With the Bethe-Salpeter equation (on r2SCAN's bands), we obtain for rhombohedral ScSn<sub>2</sub>TaO<sub>6</sub> (R3) a BSE binding energy of the lowest singlet exciton of 0.307 eV, an energy of the first bright exciton relative to the lowest singlet exciton of 0.000 meV, a splitting between the lowest singlet and the first non-dark singlet of 0.000 meV, a total oscillator strength f<sub>tot</sub> of the first bright exciton of 1.33 per nm³ and a polarization-maximized oscillator strength of the lowest bright excitonic transition of 2.0 per nm³.
With r2SCAN+rVV10, we obtain for triclinic Ba<sub>2</sub>N<sub>3</sub> (P-1) an atomic volume of 22.8 A^3/atom.
Calculations on ReAlSi (C2/m) with r2SCAN+rVV10 yield an electron DOS mass of 0.78 mₑ, an electron effective mass in the lightest direction of 0.29 mₑ, an effective electron mass m<sub>n</sub>* in the direction of largest mass of 0.97 mₑ, an energy of the next band above the CBM at the same k-point, relative to the CBM of 1.59 eV, a hole density-of-states effective mass of 0.78 mₑ and a minimum eigenvalue of the hole effective-mass tensor of 0.18 mₑ.
Calculations on hexagonal Y<sub>5</sub>Ir<sub>3</sub> (P6<sub>3</sub>/mcm) with r2SCAN+rVV10 yield a largest principal value of ω<sub>p</sub> of 2.34 eV and a ratio of the largest to the intermediate principal plasma frequency of 1.2.
With PBEsol, of the electrons alone, at long wavelengths, we obtain for tetragonal CsScO<sub>2</sub> (I-42d) a refractive index n of 1.889 and a birefringence Δn of 0.032.
Calculations on trigonal PdTe<sub>5</sub> (P-3m1) (wavelength: 532, thickness: 10) with PBEsol, from the optical spectrum yield a free-carrier plasma energy of 5.04 eV.
Calculations on tetragonal KNb<sub>2</sub>O<sub>5</sub> (I-4m2) with PBEsol yield an atomic volume of 12.3 A^3/atom.
With HSE06, we obtain for AlMoO4 (C2/m) a calculated bandgap energy of 2.18 eV.
Calculations on Ac2CdO4 (I4/mmm) with an independent-particle absorption spectrum (r2SCAN, shifted to HSE06's gap) yield an ε<sub>∞</sub> (IPA) of 4.32, a static birefringence Δn (IPA) of 0.081, a n(0) (IPA) of 2.08, a variation of the optical absorption onset with polarisation of 0.35 eV and a calculated absorption onset relative to the band gap of 1.96 eV.
With r²SCAN, we obtain for rhombohedral Ni<sub>3</sub>CdSnS<sub>2</sub> (R-3m) a magnetic moment of 0.00 μB/atom.
With r2SCAN+rVV10, we obtain for AgCrTiS4 (P2/m) a D<sub>calc</sub> of 4.26 g/cm^3, an energy above the convex hull of competing phases of 9 meV atom⁻¹ and an atomisation energy per atom of 4.51 eV per atom.
With r2SCAN+rVV10, we obtain for tetragonal YGeS (P4/nmm) a hyperbolic bandwidth of 0.84 eV, a CIE 1976 a,b chroma of 21, a color coordinate L* of 76, an a* (redness/greenness) of 0.00, a b* of 21 and a minimum plasma frequency over polarization directions of 1.23 eV.
With r²SCAN, we obtain for cubic La<sub>4</sub>Ru<sub>3</sub> (I-43d) a signed spin polarisation of the current (majority +, minority −) of 0.0 %, a smallest principal plasma frequency of 0.87 eV, a largest principal value of the plasma frequency tensor of 0.87 eV, a ρλ product of 153.0 10⁻¹⁶ Ω m², a best-axis ρλ product of 153.0 10⁻¹⁶ Ω m² and a ρλ figure of merit along the least favorable axis of 153.0 10⁻¹⁶ Ω m².
Calculations on tetragonal Na<sub>2</sub>MgSnTe<sub>4</sub> (I-42m) with r2SCAN+rVV10 yield a calculated E<sub>P</sub> at the smallest direct gap of 0.00 eV and a calculated absorption onset relative to the band gap of 0.23 eV.
Calculations on orthorhombic Lu(BF<sub>4</sub>)F<sub>2</sub> (Pbca) with r²SCAN yield a magnetic moment of 0.00 μB/atom.
With r²SCAN, we obtain for monoclinic BeSi<sub>2</sub>CN<sub>2</sub> (Cm) a D<sub>calc</sub> of 3.22 g/cm^3 and an atomisation energy per atom of 5.98 eV per atom.
Calculations on GaSn2TaO6 (R3) (gap: G0W0) with G0W0@r2SCAN yield a calculated E<sub>g</sub>^dir (G0W0, no excitonic effects) of 3.92 eV.
Calculations on tetragonal chalcocite (Cu<sub>2</sub>S) with a learned potential, quasi-harmonic to first order, on a structure that the potential relaxed and DFT didn't yield an average linear thermal expansion coefficient at 300 K (machine-learning potential) of 20.2 ppm/°C, an average Grüneisen parameter at 300 K from a machine-learning potential of 2.18, a (∂P/∂T)_V at 300 K from a machine-learned interatomic potential of 5.68 MPa/K, a linear thermal expansion coefficient along the a axis at 300 K from a machine-learning potential of -8.6 ppm/°C, an α<sub>b</sub> (300 K, MLIP) of -8.6 ppm/°C and a thermal expansion coefficient along the c axis at 300 K from a machine-learned potential of 77.9 ppm/°C.
With r2SCAN+rVV10, we obtain for triclinic Ba(SH)<sub>2</sub> (P-1) a D<sub>calc</sub> of 2.96 g/cm^3 and an atomisation energy per atom of 3.72 eV per atom.
Calculations on monoclinic CsRbCu<sub>2</sub>Se<sub>2</sub> (P2<sub>1</sub>/m) with HSE06 yield a calculated minimum direct band gap of 2.58 eV.
With r2SCAN+rVV10, we obtain for Pb3Sb2Te6 (C2/m) a formation enthalpy of -0.30 eV per atom.
With r2SCAN+rVV10, we obtain for trigonal ScZrPCl<sub>2</sub> (P3m1) a hyperbolic bandwidth of 1.34 eV, a CIE 1976 a,b chroma of 12, a color coordinate L* of 64, an a* (redness/greenness) of 2, a b* of 12 and a minimum plasma frequency over polarization directions of 0.40 eV.
Calculations on KRhO2 (R-3m) (temperature: 300, grain: 20) with Boltzmann equation in r2SCAN yield an average κ<sub>L</sub> at 300 K (BTE, r2SCAN) of 34.94 W/(m·K), a minimum over directions of the lattice thermal conductivity κ<sub>l</sub> at 300 K from r2SCAN Boltzmann transport of 11.33 W/(m·K), a ratio of maximum to minimum directional lattice thermal conductivity at 300 K from the Boltzmann transport equation with the r2SCAN functional of 4.12, a mean fractional phonon linewidth at T = 300 K from r²SCAN Boltzmann transport calculations of 0.5 %, a Wigner coherence term as a fraction of the total lattice thermal conductivity at 300 K (r2SCAN, Boltzmann transport) of 0.0 % and a lattice thermal conductivity κ<sub>L</sub> at 300 K with 20 nm grains (r2SCAN) of 11.7 W/(m·K).
With r2SCAN+rVV10, for the best-conducting or the mean polarisation, we obtain for tetragonal CaTl<sub>5</sub>PbH (P4/nmm) (wavelength: 633, thickness: 10) an E<sub>pl</sub> of the lowest plasmon mode (best-conducting or average polarization) of 10.11 eV.
Calculations on rhombohedral ThOs<sub>2</sub>Al (R-3m) with PBEsol yield a D<sub>calc</sub> of 14.83 g/cm^3 and a DOS at E<sub>F</sub> of 1.50 per eV per atom.
Calculations on orthorhombic LiGaF<sub>4</sub> (Cmmm) (treated as non-magnetic) with r²SCAN yield a formation enthalpy of -3.00 eV per atom.
Calculations on tetragonal CaTiN<sub>2</sub> (P4/nmm) with HSE06 yield a calculated bandgap energy of 1.94 eV.
Calculations on orthorhombic BiBr<sub>3</sub> (Cmcm) with r2SCAN+D4 yield an atomic volume of 30.1 A^3/atom. When BiBr3 (C2/m) is measured, the volume is 36.37 Å³/atom (diffraction).
With PBE, we obtain for tetradymite-type Bi<sub>2</sub>TeSe<sub>2</sub> a formation enthalpy of -0.31 eV per atom. In experiments on Bi2TeSe2 (R-3m), the formation enthalpy is -128 kJ/mol, or -0.265 eV/atom.
With r²SCAN, we obtain for monoclinic Lu<sub>3</sub>In<sub>2</sub>Ga<sub>7</sub>O<sub>18</sub> (Cm) an atomic volume of 12.3 A^3/atom.
With r2SCAN+rVV10, we obtain for orthorhombic KPdH<sub>2</sub> (Cmcm) a largest principal value of the plasma frequency tensor of 4.73 eV and a plasma frequency anisotropy (ω<sub>p</sub>,max − ω<sub>p</sub>,min) of 4.02 eV.
Calculations on CsPt2Bi2 (I4/mmm) with r2SCAN+rVV10 yield a magnetic moment of 0.00 μB/atom.